First-principles data

* HgCd3S3Se (R3m): DFT (PBEsol) (remark: without LO-TO splitting) top optical phonon 289 cm-1
* In₅AlN₅As (P3m1): PET-OMAD-S (machine-learned potential) volume 16.2 Å³/atom
* α-VIr (Cmmm): r2SCAN meta-GGA lattice constant a 5.744 Å, lattice constant b 6.728 Å, lattice constant c 2.810 Å, density 14.87 g/cm³, mean distance to the nearest neighbour 2.484 Å; vs lab value: a = 5.791, b = 6.756, c = 2.796 Å (diffraction, on the paper's own axes)
* D022 NbPd₃, +1.8% shear deformation between [110] and [001]: HSE06 hybrid DFT lowest optical phonon at the zone centre (negative if imaginary) 140.3 cm⁻¹